Computed values

CrMn3Ir12 [P4/mmm]; r2SCAN; atomic volume 13.9 Å³/atom
MgRh6Zn5 [Immm]; r2SCAN; atomic volume 13.5 Å³/atom
KGaUCl$_{6}$ [No. 163]; r²SCAN+U; atomic volume 33.7 Å³/atom
La$_{2}$Rh$_{3}$IrGa$_{4}$ [No. 115]; r2SCAN; atomic volume 18.9 Å³/atom
Ti$_{2}$CTe [No. 194]; r2SCAN; atomic volume 15.1 Å³/atom
Bi$_{3}$O$_{4}$Cl [No. 123]; r2SCAN; atomic volume 17.5 Å³/atom [lab value: Bi3O4Cl (C2/c): volume = 18.66 Å³/atom (293 K, diffraction)]
Ag$_{2}$AuNpCl$_{8}$ [No. 2]; r²SCAN+U; atomic volume 27.7 Å³/atom
NH$_{4}$HgCl$_{2}$ [No. 8]; r²SCAN+rVV10; atomic volume 17.4 Å³/atom
Ba$_{2}$PtSbN [No. 123]; r²SCAN+rVV10; atomic volume 27.4 Å³/atom
Na$_{3}$NdPm$_{2}$S$_{6}$ [No. 12]; r2SCAN; atomic volume 24.2 Å³/atom
W$_{3}$MoCr$_{4}$ [No. 123]; r2SCAN; atomic volume 13.6 Å³/atom
TlCaTiCl$_{6}$ [No. 15]; r²SCAN+U+rVV10; atomic volume 29.2 Å³/atom